DFT results

| compound | space group | system | method | remark | result | measured |
|---|---|---|---|---|---|---|
| AgRhMg₄ | P4/mmm, tetragonal | - | DFT (LDA) | - | density of states within about 0.2 eV of the Fermi level 0.277 states/eV per atom | - |
| Ti₄CO | P2/m, monoclinic | - | MACE-MPA-0 (machine-learned potential) | - | lowest optical phonon at the zone centre (negative if imaginary) 167.2 cm⁻¹ | - |
| Au₄Ge₄Bi₃Sb | P3m1, trigonal | - | rev-vdW-DF2 | doubtful: it includes the strain energy of another functional's geometry | energy of mixing from AuGeBi and AuGeSb in the P3m1 structure 2.593 meV/atom | - |
| AlInSc₂N₄ | P4mm, tetragonal | - | DFT (r2SCAN) | - | electron effective mass 0.31 electron masses | - |
| Si2N2O | Cc | - | DFT (PBEsol) | - | volume 11 Å³ per atom | Si2N2O (Cmc21): volume = 11.82 Å³/atom (diffraction) |
| SnAuSb₂ | Cmmm, orthorhombic | 1 GPa | TM | - | volume 25 Å³ per atom | - |
| trigonal barium disilicide | P3̄m1, trigonal | - | MACE-MPA-0 (machine-learned potential) | - | volume 26 Å³ per atom | volume = 25.20 Å³/atom (diffraction) |
| aluminum niobate (AlNbO₄) | P2/c, monoclinic | -1% equibiaxial strain in (100) | evGW0@r2SCAN | - | calculated smallest direct gap 5.404 eV | - |